First-principles data

Crystal  Symmetry  Theory  Result  observed
TaTl3S4  I-43m  vdW-DF2  lattice constant a 8.029 Å  a = 7.67 Å (diffraction)
Lu7CsS11  Cmce  HSE  lattice constant a 15.344 Å; b lattice parameter 13.429 Å; c lattice constant 18.906 Å  a = 15.228, b = 13.357, c = 18.777 Å (293 K, diffraction, on the paper's own axes)
kieserite-type FeSO4·H2O  -  vdW-DF2  lattice constant a 7.213 Å; b lattice parameter 7.704 Å; c lattice constant 7.791 Å; ∠(a, c) 115.99 degrees  a = 7.04, b = 7.576, c = 7.745 Å (single crystal, 113 K, single-crystal XRD, on the paper's own axes)
Co2TiSi  Fm-3m  vdW-DF3-opt2  lattice constant a 5.714 Å  a = 5.743 Å
Mo2S3 (molybdenum sesquisulfide)  P21/m  rVV10  lattice constant a 6.192 Å; b lattice parameter 3.243 Å; c lattice constant 8.750 Å; ∠(a, c) 102.44 degrees  -
Ni13Nd3B2  P6/mmm  rev-vdW-DF2  lattice constant a 4.999 Å; c lattice constant 10.886 Å  a = 5.026, c = 10.959 Å (298 K)
natisite-type TiLi2GeO5  -  DFT-LDA  lattice constant a 6.572 Å; c lattice constant 4.270 Å  a = 6.611, c = 4.437 Å (X-ray powder diffraction)
skutterudite cobalt triantimonide  -  GGA-PBEsol  lattice constant a 8.987 Å  a = 9.039 Å
Ti2Na2Sb2O  I4/mmm  rVV10  lattice constant a 4.174 Å; c lattice constant 16.682 Å  a = 4.153, c = 16.56 Å (diffraction)
orthorhombic BaBr2  Pnma  PBE0  lattice constant a 8.322 Å; b lattice parameter 5.027 Å; c lattice constant 9.998 Å  a = 8.276, b = 4.956, c = 9.919 Å (diffraction, on the paper's own axes)
RhTi  P4/mmm  B3LYP  lattice constant a 2.954 Å; c lattice constant 3.464 Å  a = 2.951, c = 3.354 Å (diffraction)
BaLiB9O15  R-3c  r²SCAN  lattice constant a 11.019 Å; c lattice constant 17.066 Å  a = 10.964, c = 17.033 Å (293 K, diffraction)
zincblende aluminum phosphide  -  r2SCAN+D4  lattice constant a 5.463 Å  a = 5.46 Å (300 K)
Cu3Ba2NaS5  C2/m  HSEsol  lattice constant a 16.387 Å; b lattice parameter 5.481 Å; c lattice constant 10.262 Å; ∠(a, c) 98.50 degrees  -
scheelite-type sodium periodate  I41/a  revPBE+D3  lattice constant a 5.367 Å; c lattice constant 12.055 Å  a = 5.337, c = 11.947 Å (scheelite type, single crystal, X-ray diffraction)
xenotime holmium phosphate  -  AM05  lattice constant a 6.877 Å; c lattice constant 5.974 Å  a = 6.877, c = 6.018 Å (diffraction)
chalcopyrite zinc silicon arsenide  -  r2SCAN0  lattice constant a 5.596 Å; c lattice constant 10.864 Å  a = 5.61, c = 10.88 Å
Ba3GeS5  Pnma  DFT-LDA  lattice constant a 11.710 Å; b lattice parameter 9.419 Å; c lattice constant 8.399 Å  a = 12.053, b = 9.55, c = 8.598 Å (296 K, diffraction, on the paper's own axes)
bcc vanadium  -  r2SCAN+D3  lattice constant a 2.962 Å  a = 3.028 Å (contains 0.038 wt% O and 0.021 wt% N, X-ray diffraction)
Tl (thallium)  P63/mmc  LAK  lattice constant a 3.736 Å; c lattice constant 5.903 Å  a = 3.457, c = 5.525 Å (α, A3)
D03 triiron aluminide  -  LAK  lattice constant a 5.914 Å  a = 5.79 Å (cF16)
Ga3SmK3B12S12I  P6322  r2SCAN0  lattice constant a 12.882 Å; c lattice constant 9.307 Å  a = 12.921, c = 9.318 Å (293 K, diffraction)
Er2Ba3P4S16  Pbcn  r2SCANh  lattice constant a 19.242 Å; b lattice parameter 10.319 Å; c lattice constant 12.648 Å  a = 19.078, b = 10.241, c = 12.568 Å (293 K, diffraction, on the paper's own axes)
tetragonal BiOCl  P4/nmm  r2SCAN+D4  lattice constant a 3.888 Å; c lattice constant 7.430 Å  a = 3.883, c = 7.347 Å (tetragonal)